YKS2 (space group R-3m, #166), +0.5% uniaxial strain along [11-20] / r²SCAN / volume per atom: 25.9 Å³ per atom; vs observed: unstrained YKS2 (R-3m): volume 25.54 Å³/atom (293 K, diffraction)
α-Si3N4 (space group P31c), -2% uniaxial strain along [1-100] / SevenNet-0 (machine-learned potential) / elastic strain energy: 4.297 meV atom⁻¹ / uniaxial stress (tension positive): -6.364 GPa